| Crystal | Space group | System | expt. | Theory | Remark | Result |
|---|---|---|---|---|---|---|
| hexagonal CuCo3 | P-6m2 | Ni_{Co} (next to 12 Co), dopant: Ni, 8.33% | - | PBE | - | D(E) averaged from about 0.4 eV below to about 0.4 eV above EF 0.972 states/eV per atom; spin polarization near the Fermi level -65.09 %; cell spin magnetic moment 18.64 μ_B; largest atomic spin magnetic moment 1.648 μ_B |
| B1 SrS | - | - | electronic permittivity 4.36 (rock-salt), refractive index 2.107 (B1, at 589 nm) | r2SCAN | - | average high-frequency dielectric constant 4.272; n∞ (orientational average) 2.067; refractive index difference ne − no 0.000 |
| monoclinic NiCoSi4 | C2/m | (100)-oriented surface, 18.7 Å thick film | - | PBE | - | surface energy per unit area 1.2 J m⁻² |
| 3R-WS2 | R3m | ultrathin sheet, 1-layer slab | WS2 (R3m): ionisation energy 5.74 eV (film, 1 layer) | HSE06@PBE | - | VBM depth below vacuum 5.9 eV |
| hcp Ni | P63/mmc | - | Ni (Fm-3m): ordered moment 0.62 μB (for Ni, neutron scattering) | revPBE | - | D(E) averaged from about 0.2 eV below to about 0.2 eV above EF 2.037 states/eV per atom; mean magnitude of the group velocity on the Fermi surface 2.104 10⁵ m/s; spin polarization near the Fermi level -84.10 %; largest atomic spin magnetic moment 0.690 μ_B |
| tetragonal PtK2Cl4 | P4/mmm | Sb_{Pt}, dopant: Sb, 16.7% | - | PBE | - | unit-cell edge length a 7.208 Å; unit-cell parameter c 4.214 Å; average distance from the dopant site to its 4 nearest neighbors 2.661 Å; per-atom volume change ΔV/V0 1.410 % |
| monoclinic NiTi2HfSi4 | Pm | - | - | r2SCAN | - | ΔEf -0.5 eV per atom |
| MnFeTe2 | P-3m1 | - | - | LDA | doubtful | D(E) averaged from about 0.2 eV below to about 0.2 eV above EF 0.635 states/eV per atom; spin polarization near the Fermi level 3.14 % |